First-principles data

- CrNdOSSe [C2/m]: HSE06 hybrid DFT (remark: 4f levels left out) calculated band gap 0.9 eV
- BC3FK2 [Pmm2]: GW (G0W0 from r²SCAN) calculated band gap 1.4 eV
- O6Sb2W [P-1]: HSE06 hybrid DFT calculated band gap 2.5 eV; vs expt.: O6Sb2W (P-1): band gap 2.42 eV (nanostructure, UV-vis absorption edge of a suspension)
- DyN6Sc2Ta3 [P63/mcm]: HSE06 hybrid DFT (remark: 4f levels left out) calculated band gap 0.0 eV
- ScHO [Pnma]: HSE06 hybrid DFT calculated band gap 3.4 eV
- BiO6TeV [P21212]: DD-r²SCANH with spin-orbit coupling calculated band gap 2.5 eV
- Pt2Se2SiSn [R3]: HSE06 hybrid DFT calculated band gap 1.0 eV
- Ba2Al6SnTe12 [C2]: HSE06 hybrid DFT calculated band gap 2.3 eV
- N4TiZr2 [P21/c]: r2SCAN meta-GGA calculated band gap 1.6 eV
- Ca3O7Ti2 [Pbcn]: DD-r²SCANH calculated band gap 4.8 eV; vs expt.: Ca3O7Ti2 (Cmc21): band gap 3.94 eV (single crystal, 300 K, optical absorption)
- ScBO3 [Cmcm]: r2SCAN meta-GGA calculated band gap 4.3 eV
- In5AlS9 [P63cm]: r²SCAN+rVV10 calculated band gap 1.2 eV
- SrZnTe2 [I-42d]: HSE06+D3 calculated band gap 1.8 eV
- O5Sn2Sr [Cmcm]: HSE06 hybrid DFT calculated band gap 4.2 eV
- As6Be2Zn7 [P-1]: HSE06 hybrid DFT calculated band gap 1.0 eV
- F6MgPd [R-3]: r2SCAN meta-GGA calculated band gap 2.5 eV
- Mg2O4Si [Fd-3m]: HSE06 hybrid DFT calculated band gap 7.0 eV; vs expt.: Mg2O4Si (forsterite, Pnma): band gap 8.7 eV (300 K, normal-incidence specular reflectance)
- NiPSe [Pbcn]: HSE06 hybrid DFT calculated band gap 1.6 eV
- BeBr2 [Ibam]: HSE06+D3 calculated band gap 6.5 eV
- Cl6HfPb [C2/c]: HSE06 hybrid DFT calculated band gap 4.4 eV
- Cs2N4ReSm [P21/m]: DD-r²SCANH (remark: 4f levels left out) calculated band gap 3.9 eV
- Ca4H12MgNi3 [Im-3m]: r2SCAN meta-GGA calculated band gap 0.0 eV
- argutite (GeO2): G0W0 with spin-orbit coupling calculated band gap 4.4 eV; vs expt.: band gap 4.6 eV (rutile, single crystal, spectroscopic ellipsometry)
- BiCuTe2 [P-3m1]: HSE06 hybrid DFT calculated band gap 0.0 eV